We ran DFT-PBEsol on SrPdIn (P-62m) (remark: doubtful) and found that its electronic density of states near the Fermi level (within about 0.2 eV) is 0.534 states/eV per atom. We ran TM on ordered Ta0.5Nb0.5Ir3 (P-6m2) (+3% biaxial strain in the (0001) plane) and found that its electronic density of states near the Fermi level (within about 0.2 eV) is 0.397 states/eV per atom, its strain energy E_s is 55.64 meV per atom and its half-trace of the in-plane stress tensor (compression negative) is 18.81 GPa. When SrNbF6 (Fm-3m) is calculated with rSCAN (remark: doubtful: the average over energy may be far from the value at the Fermi level itself, and can even change the other way), the electronic density of states near the Fermi level (within about 0.2 eV) is 1.823 states/eV per atom. When ZrNb3Co (R3m) is calculated with DFT (LDA), the electronic density of states near the Fermi level (within about 0.2 eV) is 1.024 states/eV per atom. We ran r2SCAN+rVV10 on CaPdPO6 (P312) (remark: doubtful: the average over energy may be far from the value at the Fermi level itself, and can even change the other way) and found that its electronic density of states near the Fermi level (within about 0.2 eV) is 0.657 states/eV per atom. We ran DFT-r2SCAN on Fe4AuGeC2 (P-6m2) and found that its electronic density of states near the Fermi level (within about 0.2 eV) is 0.646 states/eV per atom, its spin polarization P close to the Fermi level is -54.22 %, its elastic tensor component C11 is 265.3 GPa, its elastic tensor component C12 is 105.3 GPa, its elastic tensor component C13 is 116.6 GPa and its elastic tensor component C33 is 256.8 GPa. When UGe2 (Cmmm) is calculated with DFT-PBEsol, the electronic density of states near the Fermi level (within about 0.2 eV) is 1.677 states/eV per atom, the spin polarization P close to the Fermi level is 55.22 % and the maximum spin magnetic moment on a single atom is 1.363 Bohr magnetons. Experimentally, UGe2 (Cmmm) has an ordered moment of 1.5 μB (orthorhombic, single crystal, for U). We ran DFT-HSE06 on MoNiCu5 (Cm) (on the lattice of CoNiCu5) and found that its electronic density of states near the Fermi level (within about 0.2 eV) is 0.426 states/eV per atom. When ordered Ta1.5Nb0.5WPt (Pmm2) is calculated with DFT-r2SCAN, the electronic density of states near the Fermi level (within about 0.2 eV) is 0.740 states/eV per atom. We ran DFT-PBEsol on EuZnSbF (P4/nmm) and found that its electronic density of states near the Fermi level (within about 0.2 eV) is 2.167 states/eV per atom, its spin polarization P close to the Fermi level is 98.73 % and its maximum spin magnetic moment on a single atom is 6.614 Bohr magnetons. When CaRuFeP2 (I-4m2) is calculated with HSEsol, the electronic density of states near the Fermi level (within about 0.2 eV) is 0.224 states/eV per atom. When MgMnFe2N (P4/mmm) is calculated with LAK (remark: doubtful: it relaxed to a cell whose proportions differ from the given one's by over 8%), the electronic density of states near the Fermi level (within about 0.2 eV) is 0.416 states/eV per atom, the spin polarization P close to the Fermi level is -73.94 % and the maximum spin magnetic moment on a single atom is 3.536 Bohr magnetons.